Formula, Space group, Case, Method, Remark, Cell volume per atom [Å³/atom], experiment
ZrGa2-type TiAl2, -, biaxially strained by -3% in the (100) plane, GGA-PBEsol, -, 14.9, unstrained TiAl2 (Cmmm): volume = 16.09 Å³/atom (diffraction)
tetragonal Fe2Co3Pd, P4mm, -, GGA-PBEsol, -, 11.6, -
monoclinic Cs2Al2As2S, C2/m, at p = 4 GPa, r2SCAN+SOC, -, 26.6, -
PdIn, Pm-3m, -, GAM, -, 18.4, -
RbNaLiSb, R3m, -, GGA-PBEsol, -, 34.6, -
cubic BaCaZnSn, F-43m, -, vdW-DF-cx, -, 30.5, -
cubic cadmium oxide, Fm-3m, biaxially strained by +0.8% in the (001) plane, HSE06, -, 13.1, unstrained CdO (Fm-3m): volume = 12.95 Å³/atom (diffraction)
Ag2Al2Se2TeS, P1, -, GGA-PBEsol, -, 24.4, -
trigonal Rb2LiIrBr6, P-3m1, -, GGA-PBEsol, -, 29.6, -
rhombohedral Zr3Si3N8, R-3m, -, HISS+SOC, -, 10.7, -
LuCuS2, P3m1, -, LDA, -, 18.2, LuCuS2 (Pnma): volume = 20.06 Å³/atom (diffraction)
rhombohedral CdZnAl4O8, R3m, -, SevenNet-l3i5 (machine-learned potential), -, 10.4, -
SrCaMnSeO6, I-4, -, GGA-PBEsol, not the ground state, 11.3, -
cubic ScRh3C, Pm-3m, -, LDA, -, 13.0, -
orthorhombic Si3C, Pmn21, biaxially strained by -0.5% in the (100) plane, AM05, -, 14.5, -
tetragonal V2Co2SiGe, P-4m2, -, r²SCAN, -, 13.3, -